[DFT-LDA] 3R-MoTe2 (R3m, #160), freestanding sheet, 2-layer stack (remark: doubtful): ionization potential = 5.0 eV [experimental value: MoTe2 (P63/mmc): ionisation energy 4.9 eV ((0001) face, photoemission)]
[AM05] ordered W0.25Mo0.75SSe (Cm, #8), Vac_Se⁰ (site 2 of 4), 24 atoms per supercell, pure elements as reference (remark: doubtful: it includes the strain energy of another functional's geometry): formation energy = 3.0 eV
[PET-OMat-S (machine-learned potential)] ZrSiC2(11-20) surface (R3m, #160), film thickness 6.6 Å: surface energy = 1.2 J/m2
[MS2] ordered Hf0.5Zr0.5SnSe4, freestanding sheet: density of states within about 0.4 eV of the Fermi level = 0.160 states/eV per atom
[r²SCAN] 6H-ZnS: lattice constant a = 3.809 Å, lattice constant c = 18.68 Å [experimental value: a = 3.821, c = 18.73 Å (6H)]
[r²SCAN] MoGeSi (Cmcm, #63), W_Mo, 25% W doping: density of states within about 0.4 eV of the Fermi level = 0.147 states/eV per atom
[GGA-PBE] ordered AlP0.5As0.5(11-20) surface (R3m, #160), film thickness 13.9 Å: mean distance to the nearest neighbour = 2.390 Å, distance between the film's outermost nuclei = 12.56 Å, shortest distance between two atoms = 2.331 Å
[rSCAN] zinc-blende CdS(110) surface, film thickness 8.4 Å: ionization potential = 6.4 eV [experimental value: CdS (phase not stated): ionisation energy 6.7 eV (single crystal, (110) face, 1x1 surface)]
[GGA-PBEsol] WRuSi (P-62m, #189): calculated band gap = 0.0 eV
[PBE+D3(BJ)] ordered ZrS0.5SeTe0.5 (Pm, #6): mean spacing of the layers = 6.215 Å
[GGA-PBEsol] SnSi3CGe3(010) surface (Cm, #8), film thickness 5.8 Å: work function = 4.9 eV
[SevenNet-l3i5 (machine-learned potential)] IrCo(11-20) surface (R-3m, #166), film thickness 8.0 Å (remark: not the ground state): surface energy = 3.2 J/m2
[RPBE] Ge3Si4 (Cm, #8), Si_Ge⁰ (site 3 of 6), in the silicon-rich limit, using a cell of 42 atoms (remark: doubtful: it includes the strain energy of another functional's geometry): formation energy = 0.0 eV
[GGA-PBE] Hf5ZrAl2N2 (Cm) (remark: doubtful: it includes the strain energy of another functional's geometry): formation energy = -0.9 eV/atom
[MACE-MPA-0 (machine-learned potential)] TiCrAlC (P-3m1): formation energy = -0.5 eV/atom
[GGA-PBE] Ge3N2O3 (Cmcm) (remark: doubtful: it includes the strain energy of another functional's geometry): formation energy = -0.7 eV/atom
[PET-MAD-S 1.6 (machine-learned potential)] TaSiC2 (P63mc, #186), B_Si, 1 of 8 replaced: substitution energy = 1.5 eV
[GGA-PBEsol] Ti8N5 (P-4m2, #115), O_N (site 2 of 4), 1 of 10 replaced: substitution energy = -1.5 eV
[r²SCAN] kyanite (Al2SiO5), Vac_Si⁰ (site 1 of 2), simulation box of 32 atoms: net spin moment of the cell = 4 μB
[GGA-PBE] GeP, Vac_P⁰ (site 3 of 3) in a sheet, simulation box of 36 atoms: work function = 5.1 eV
[GGA-PBEsol] KCaCO3F (P-6m2, #187): volume = 14 Å³/atom [experimental value: volume 14.32 Å³/atom (293 K, diffraction)]
[r²SCAN] Ge2Se3S (P1) (remark: doubtful: it includes the strain energy of another functional's geometry): formation energy = -0.3 eV/atom
[GGA-PBEsol] HfTi5N6 (P-1, #2), O_N (next to 2 Hf and 4 Ti), 1 of 12 replaced: lattice constant a = 3.017 Å, lattice constant b = 5.233 Å, lattice constant c = 7.961 Å, mean distance from the doped site to its 6 nearest neighbours = 2.212 Å, change in volume per atom = 0.232 %
[PET-OMAD-S (machine-learned potential)] TaWS2Se2 (P-6m2, #187), N_S, 1 of 8 replaced (remark: doubtful: it includes the strain energy of another functional's geometry): substitution energy = 1.6 eV